DFT results

Task: estimate the HSEsol result for cubic Cr2MnO4 (F-43m).
Answer: theoretical widest gap near the Fermi level 3.586 eV, theoretical gap between filled and empty levels 3.586 eV and largest spin moment on one atom 3.994 μB
Experimentally, Cr2MnO4 (Fd-3m) has a band gap of 2.5 eV (single crystal, 10 K, optical conductivity onset from reflectivity).

Q: What does SevenNet-0 (machine-learned potential) give for monoclinic NbYO4 (P2/c)?
A: The bulk modulus is 134 GPa.

Task: estimate the r2SCAN+D3(BJ) result for an atomically thin sheet of tetragonal LaOBiS2 (2 layers thick) (remark: doubtful: it includes the strain energy of another functional's geometry).
Answer: cleavage energy 0.61 J/m²

Task: estimate the HSE06@PBE result for a (100) slab of orthorhombic Al5P3As2 (Imm2) (5.9 Å slab).
Answer: theoretical smallest direct gap 1.178 eV